Simulation summary

Formula & Space group & Case & Functional & V/N [Å³ per atom] & lab value \\
\hline
Cd3ZnSe3Te & P3m1 & - & r2SCAN & 28.8 & - \\
W$_3$Ir & Pm$\bar{3}$n, cubic & - & LDA & 15.0 & - \\
Al$_3$BP$_4$ & R3m, rhombohedral & - & r²SCAN+rVV10 & 18.3 & - \\
Cs$_2$CdCl$_2$Br$_2$ & I4/mmm, tetragonal & - & PET-OMAD-S (machine-learned potential) & 34.6 & - \\
InGaTe$_2$ & I4/mcm, tetragonal & uniaxial strain ∥ [100]: -1% & PBEsol & 28.4 & - \\
Cd$_3$HgSTe$_3$ & Pm, monoclinic & - & r2SCAN & 32.7 & - \\
Y$_2$Mn$_2$Ga & Cmmm, orthorhombic & - & r²SCAN+rVV10 & 19.3 & - \\
VPt$_3$ & Pm$\bar{3}$m, cubic & uniaxial strain ∥ [001]: +1.5% & HSE06 & 14.9 & unstrained VPt3 (Pm-3m): volume 14.59 Å³/atom (diffraction) \\